DFT results

VWIrPt (space group Pmmm, #47)
functional: GGA-PBEsol
resistivity ρ at 300 K: 11 μΩ-cm

Na2Li2Ca4SbAsP2 (space group Pm)
functional: PET-MAD-S 1.6 (machine-learned potential)
Hill shear modulus: 20.70 GPa
polycrystalline Young's modulus (Hill): 52.34 GPa
largest normal-mode wavenumber at the simulation cell's Brillouin-zone center: 320.5 cm⁻¹
E_mix (ref. NaLiCa2AsP and NaLiCa2SbP, both Pm): 2.343 meV atom⁻¹
ν_VRH: 0.264
longitudinal acoustic velocity (polycrystalline average): 5.075 km/s

Ga2AsN (space group Cm, #8)
functional: HISS
volume per atom: 16 Å^3/atom

KAlS2 (space group R-3m, #166)
functional: HSE
calculated minimum direct band gap: 4.149 eV
hole effective mass (harmonic mean over directions): 0.699 m₀
Hill shear modulus: 35.83 GPa
polycrystalline Young's modulus (Hill): 89.82 GPa
C11: 115.0 GPa
C12: 44.37 GPa

Fe2RuGa3 (space group P4/mmm)
functional: AM05
calculated VBM–CBM gap: 0.0 eV

SnSe2 (space group R-3m, #166), with the lattice vectors of ZrSe2
functional: r²SCAN+rVV10
remark: without LO-TO splitting
ω_max(Γ): 256 cm⁻¹

Rb2H2S (space group I4/mmm, #139)
functional: GGA-PBEsol
compression modulus: 18 GPa

Co3NiGeSi3 (space group R3, #146)
functional: GGA-PBEsol
compression modulus: 218 GPa

rock-salt AgCl, -0.8% [111] uniaxial strain
functional: PET-OMAD-S (machine-learned potential)
energy relative to the unstrained structure: 0.065 meV atom⁻¹
stress along the uniaxial loading direction (positive for tension): -0.122 GPa

Sc2O2Te (space group P-3m1, #164)
functional: WC
near-Fermi-level density of states (DOS, window half-width ≈ 0.2 eV): 0.102 states/eV per atom

GeSi2 (space group I41/amd), at 0.5 GPa
functional: HSE
calculated minimum direct band gap: 1.075 eV

HfNCl (space group R-3m, #166)
functional: HSE06+BSE
EB of the lowest-lying direct exciton: 0.629 eV
refractive index at 589 nm including excitonic effects: 2.254

CuAl2-type Ta2Ni
functional: SevenNet-l3i5 (machine-learned potential)
volume per atom: 16 Å^3/atom
lab value: volume = 15.69 Å³/atom (diffraction)

ScGe (space group Cmcm, #63)
functional: r²SCAN
near-Fermi-level density of states (DOS, window half-width ≈ 0.2 eV): 0.470 states/eV per atom
average electron speed at the Fermi level: 4.764 10⁵ m/s

PbB2HfS6 (space group R-3, #148)
functional: DFT-LDA
volume per atom: 21 Å^3/atom

CdAu5Ag2 (space group Immm, #71)
functional: HSE12s
calculated VBM–CBM gap: 0.0 eV